{"formula": "NiPd2F6", "sg": "P42/mnm", "xc": "r²SCAN+U", "magnetic moment [Bohr magnetons per atom]": 0.00}
{"formula": "Mn2SnO6", "sg": "P42/mnm", "xc": "r²SCAN+U", "magnetic moment [Bohr magnetons per atom]": 0.00}
{"formula": "TbBi2O4I", "sg": "P4/mmm", "xc": "r²SCAN+rVV10", "remark": "4f moments left out", "magnetic moment [Bohr magnetons per atom]": 0.00}
{"formula": "Ni2As", "sg": "Cmc21", "xc": "DFT (r2SCAN)", "magnetic moment [Bohr magnetons per atom]": 0.00}
{"formula": "2H-cuprous ferrite", "xc": "DFT (r2SCAN)", "magnetic moment [Bohr magnetons per atom]": 0.00, "measured": "CuFeO2 (delafossite, rhombohedral, R-3m): saturation moment per atom 1.25 μB (powder, in a saturating field, 8 K, pulsed-field magnetization)"}
{"formula": "YNi2", "sg": "P6/mmm", "xc": "DFT (r2SCAN)", "magnetic moment [Bohr magnetons per atom]": 0.00}
{"formula": "Gd2MnFeC4", "sg": "Pmm2, orthorhombic", "xc": "DFT (r2SCAN)", "remark": "the magnetic order is undecided", "magnetic moment [Bohr magnetons per atom]": 1.27}
{"formula": "lanthanum cobaltite (LaCoO3)", "sg": "Cm, monoclinic", "xc": "r²SCAN+U", "magnetic moment [Bohr magnetons per atom]": 0.00, "measured": "LaCoO3 (perovskite, pseudocubic): saturation moment per atom 0.7 μB (10 K, per Co, at 25 kOe in plane; epitaxial film, tensile-strained on SrTiO3/Si(100), SQUID magnetometry)"}
{"formula": "PO2Cl3", "sg": "P-1, triclinic", "xc": "r²SCAN+D4", "magnetic moment [Bohr magnetons per atom]": 0.00}
{"formula": "Al(OH)F2", "sg": "I41/amd, tetragonal", "xc": "DFT (r2SCAN)", "magnetic moment [Bohr magnetons per atom]": 0.00}
{"formula": "KAsSeS", "sg": "Cm, monoclinic", "xc": "DFT (r2SCAN)", "magnetic moment [Bohr magnetons per atom]": 0.00}
{"formula": "rubidium tetrachlorochromate(II) (Rb2CrCl4)", "sg": "I4/mmm, tetragonal", "xc": "r²SCAN+U+rVV10", "remark": "the magnetic order is undecided", "magnetic moment [Bohr magnetons per atom]": 0.57}
{"formula": "iron(II,III) sulfide (Fe3S4)", "sg": "C2/m, monoclinic", "xc": "DFT (r2SCAN)", "magnetic moment [Bohr magnetons per atom]": 0.01, "measured": "Fe3S4 (Fd-3m): net moment 0.534 μB/atom (at 5 K, from the saturation magnetisation, on a powder of microcrystals)"}
{"formula": "Mn2SeS", "sg": "I-42d, tetragonal", "xc": "hybrid DFT (HSE06)", "magnetic moment [Bohr magnetons per atom]": 0.00}
{"formula": "KTl2Cl6", "sg": "Fd-3m, cubic", "xc": "r²SCAN+rVV10", "magnetic moment [Bohr magnetons per atom]": 0.00}
{"formula": "BaSiOS2", "sg": "P212121, orthorhombic", "xc": "DFT (PBE)", "magnetic moment [Bohr magnetons per atom]": 0.00}
{"formula": "ZrCo4Ge2", "sg": "P42/mnm, tetragonal", "xc": "DFT (r2SCAN)", "magnetic moment [Bohr magnetons per atom]": 0.91}
{"formula": "LiMn2FeO4", "sg": "I-42m, tetragonal", "xc": "r²SCAN+U", "magnetic moment [Bohr magnetons per atom]": 0.62}
{"formula": "lithium hexafluoroferrate (Li3FeF6)", "sg": "P21/c, monoclinic", "xc": "r²SCAN+U", "remark": "the magnetic order is undecided", "magnetic moment [Bohr magnetons per atom]": 0.50}
{"formula": "Ni2FeCl6", "sg": "P-31m", "xc": "DFT (PBE)", "magnetic moment [Bohr magnetons per atom]": 0.00}
{"formula": "Mn3O2F4", "sg": "P42/mnm, tetragonal", "xc": "r²SCAN+U", "magnetic moment [Bohr magnetons per atom]": 0.00}
{"formula": "VFeNi2", "sg": "Pmmm", "xc": "DFT (r2SCAN)", "magnetic moment [Bohr magnetons per atom]": 0.68}
{"formula": "NbMn6Ir6", "sg": "Cmcm, orthorhombic", "xc": "DFT (r2SCAN)", "magnetic moment [Bohr magnetons per atom]": 0.00}
{"formula": "TiMo4B15", "sg": "R3m", "xc": "DFT (PBE)", "magnetic moment [Bohr magnetons per atom]": 0.00}